Calculated properties

| Crystal | Space group | System | Functional | Remark | Result | experiment |
|---|---|---|---|---|---|---|
| VTaSiC3 | P3m1 | under uniaxial strain of +1% in the [1-100] direction, other dimensions fixed | HSE06 hybrid DFT | - | calculated electronic band gap 0.00 eV | - |
| C8H4Cl2N2 | C2/c | pressurized to 4 GPa | rVV10 | - | direction-averaged hole mass mh (harmonic mean) 1.316 m₀ | - |
| PbZn3S2Se2 | Cmm2 | - | PBEsol+D3 | - | electron band mass 0.27 m₀ | - |
| NiAg2Cu2Ir2 | P1 | ordered P1 structure with 68% unlike-atom pairs | MACE-MPA-0 (machine-learned potential) | - | bulk modulus K 158 GPa | - |
| VSe | Cmcm | under uniaxial strain of +3% in the [010] direction | WC | - | net magnetic moment μ 0.00 Bohr magnetons per atom | - |
| Ga4Sb3PS4 | Cm | - | DFT (PBEsol) | - | atomic volume 23.5 Å³ per atom | - |
| CsCl-type CoSi | Pm-3m | - | SevenNet-l3i5 (machine-learned potential) | - | atomic volume 10.8 Å³ per atom | - |
| Os4Rh5 | I4/mmm | cell parameters taken from Os4Pt5 | LDA (VWN) | - | average DOS within approximately ±0.2 eV of the Fermi level 0.902 states/eV per atom | - |
| Sn2SeTe | Pmn21 | - | rev-vdW-DF2 | doubtful: the gap is so narrow that the bands may be inverted | direction-averaged hole mass mh (harmonic mean) 0.172 m₀ | - |
| InAl5N6 | P3m1 | -1% biaxial strain in the (0001) plane | DFT (PBEsol) | - | atomic volume 11.1 Å³ per atom | - |
| Hf5Mn4Cu | P4/mmm | under uniaxial strain of -1.2% in the [110] direction | HSE06 hybrid DFT | - | average DOS within approximately ±0.2 eV of the Fermi level 0.575 states/eV per atom; spin polarization near EF -40.80 %; maximum local spin moment 3.352 μ_B | - |
| Pd8Al | C2/m | cell parameters taken from Au8Al | DFT-LDA | doubtful | average DOS within approximately ±0.2 eV of the Fermi level 1.316 states/eV per atom | - |
| BeCaO2 | I-42d | (001) in-plane biaxial strain of +1% | revTPSS | - | median optical transition energy 9.234 eV; elastic strain energy 1.579 meV/atom; average in-plane normal stress (+ tensile, − compressive) 2.590 GPa | - |
| ScBiS2 | C2/c | - | r2SCAN meta-GGA | - | calculated electronic band gap 0.00 eV | - |
| Ca2Al3Ga5 | P2 | - | DFT (PBEsol) | - | calculated electronic band gap 0.00 eV | - |
| C19H14F6N2 | P-1 | pressurized to 1 GPa | HSE06+D3 | - | calculated electronic band gap 2.60 eV | - |
| ZrTeSe4 | C2/m | -1.5% biaxial strain in the (100) plane | HSE06+D3 | - | atomic volume 26.5 Å³ per atom | - |
| MgC12 | - | 2D sheet | r2SCAN meta-GGA | - | work function φ 3.37 eV | - |
| Ti4NiGaN2 | P-6m2 | under uniaxial strain of -1% in the [1-100] direction | DFT-LDA | - | calculated electronic band gap 0.00 eV | - |
| Al2SeSCl2 | Pm | - | HSE06+D3 | - | onset of the high-absorption region (α ≥ 10/μm) 5.396 eV; reflectance (589 nm) 10.63 %; refractive index at 589 nm 1.968; extinction coefficient at 589 nm 0.000; refractive index at 193 nm 2.844; extinction coefficient at 193 nm 0.626 | - |
| C8H16N2O8S2 | P-1 | under uniaxial strain of -1.5% in the [001] direction, other dimensions fixed | rVV10 | - | calculated smallest direct gap 3.126 eV | - |
| Sc3SnN2 | P6_3/mmc | pressurized to 6 GPa | TPSS | doubtful | extinction coefficient at 589 nm 3.120 | - |
| Ti2NbVO8 | P2/m | (001) in-plane biaxial strain of +0.5% | HSE06 hybrid DFT | - | calculated electronic band gap 1.78 eV | - |
| 2H-MoTe2 | P6_3/mmc | (11-20) in-plane biaxial strain of -0.75% | rVV10 | - | atomic volume 26.3 Å³ per atom | unstrained MoTe2 (P63/mmc): volume 24.96 Å³/atom (diffraction) |